Computed values

Crystal & Symmetry & System & Functional & Remark & Result & observed \\
\hline
Hf2TiS6 & P-3m1 & +0.8% biaxial strain in the (0001) plane & optB88-vdW & - & electron effective mass 0.93 m_e & - \\
scheelite-type NaO4I & I41/a & +1.5% biaxial strain in the (001) plane & LDA & - & electron effective mass 0.52 m_e & - \\
trigonal Ti$_2$NbCN$_2$ & P3m1, no. 156 & - & GGA-PBE & - & D$_{calc}$ 6.208 g/cc; nearest-neighbor distance averaged over all atoms 2.144 Å; a 3.064 Å; length of lattice vector c 7.521 Å; average Nb-site bond length (6 nearest neighbors) 2.212 Å & - \\
Cd3ZnSe2Te2 & P3m1 & - & SevenNet-0 (machine-learned potential) & - & min. optical phonon freq. at Γ (imag. as negative) 23.68 1/cm & - \\
cubic Rb$_2$S & - & at 1.5 gigapascals & AM05 & - & atomic volume 36 Å^3/atom & Rb2S (Fm-3m) at ambient pressure: volume = 37.31 Å³/atom (diffraction) \\
rhombohedral AlSb & R$\bar{3}$m, no. 166 & at 2 gigapascals & r²SCAN & - & N(E) within ~0.2 eV of E$_F$ 0.487 states/eV per atom; mean magnitude of the group velocity on the Fermi surface 14.47 10⁵ m/s & - \\
wurtzite InN & - & -3.6% (11$\bar{2}$0) biaxial strain, out-of-plane dimension fixed & GGA-PBEsol & - & min. optical phonon freq. at Γ (imag. as negative) 75.99 1/cm & - \\
orthorhombic Hf$_2$ZrSnO$_8$ & Pmm2, no. 25 & - & MACE-MPA-0 (machine-learned potential) & without LO-TO splitting & top zone-centre optical mode 695 1/cm & - \\
CuPt-type InGaP$_2$ & - & -1.2% isotropic strain within the (10$\bar{1}$0) plane & PET-OMat-S+D3(BJ) (machine-learned potential) & - & atomic volume 23 Å^3/atom & - \\
monoclinic WMoSi$_4$ & P2, no. 3 & +1.5% isotropic strain within the (001) plane & GGA-PBEsol & - & a 4.640 Å; unit-cell edge length b 8.042 Å; length of lattice vector c 6.524 Å; D$_{calc}$ 8.024 g/cc; nearest-neighbor distance averaged over all atoms 2.546 Å; shortest Si nearest-neighbour distance 2.538 Å & - \\
trigonal Se & P3121 & +2% uniaxial strain along [11-20] & LDA & doubtful & direction-averaged hole mass m$_h$ (harmonic mean) 0.371 m_e & unstrained Se (trigonal, P3121): hole mass = 1.4 m_e (density-of-states) \\
PbSiGe2 & P3m1 & - & GGA-PBE & - & atomic volume 27 Å^3/atom & - \\
tetragonal Sc$_5$InN$_6$ & P4/mmm, no. 123 & - & GGA-PBEsol & - & formation energy from the elements -1.7 eV per atom & - \\
spinel CdIn$_2$O$_4$ & - & - & PET-OMat-S (machine-learned potential) & - & atomic volume 15 Å^3/atom & volume = 13.75 Å³/atom (diffraction) \\
WMoS$_4$ & - & 2D form & PET-OMat-S (machine-learned potential) & - & min. optical phonon freq. at Γ (imag. as negative) 142.2 1/cm & - \\
Bi$_2$STe$_2$ & - & 2D form & GGA-PBE & - & calculated band gap 1.1 eV & - \\
wurtzite SiGe & P63mc & - & MACE-MPA-0 (machine-learned potential) & - & atomic volume 22 Å^3/atom & - \\
Sc$_{2}$BiTiO$_{6}$ & R32 & - & MACE-MPA-0 (machine-learned potential) & - & min. optical phonon freq. at Γ (imag. as negative) -285.1 1/cm & - \\
trigonal Ga$_6$NP$_2$As$_3$ & P3m1, no. 156 & lattice fixed to that of Al$_6$NP$_2$As$_3$ & r²SCAN & - & nearest-neighbor distance averaged over all atoms 2.290 Å; mean distance between the Ga site and its first-shell neighbors 2.340 Å & - \\
In4PAs2Sb & Pmm2 & +2.4% biaxial strain in the (001) plane, other dimensions held & GFN1-xTB (tight binding) & - & strain energy 11.10 meV atom⁻¹; average in-plane stress (tensile positive) 2.427 GPa & - \\
trigonal Y$_2$O$_2$Se & P$\bar{3}$m1, no. 164 & uniaxial strain ∥ [0001]: +1% & LAK & - & electron effective mass 0.67 m_e & - \\
α-LiAlO$_2$ & - & uniaxial strain ∥ [0001]: -0.5% & GGA-PBE & - & a 2.826 Å; length of lattice vector c 14.27 Å; D$_{calc}$ 3.329 g/cc; nearest-neighbor distance averaged over all atoms 1.975 Å; shortest Al nearest-neighbour distance 1.928 Å; maximum first-shell bond length around aluminum 1.928 Å & unstrained LiAlO2 (R-3m): a = 2.8, c = 14.216 Å (powder, X-ray diffraction); unstrained LiAlO2 (α, R-3m): density = 3.401 g/cm³ \\
orthorhombic AgGaSTe & Fmmm, no. 69 & at 1 gigapascals & SevenNet-l3i5 (machine-learned potential) & - & atomic volume 22 Å^3/atom & - \\
rhombohedral Sr$_2$F$_3$Cl & R3m, no. 160 & - & GW (G0W0@PBEsol) & - & calculated band gap 9.0 eV & - \\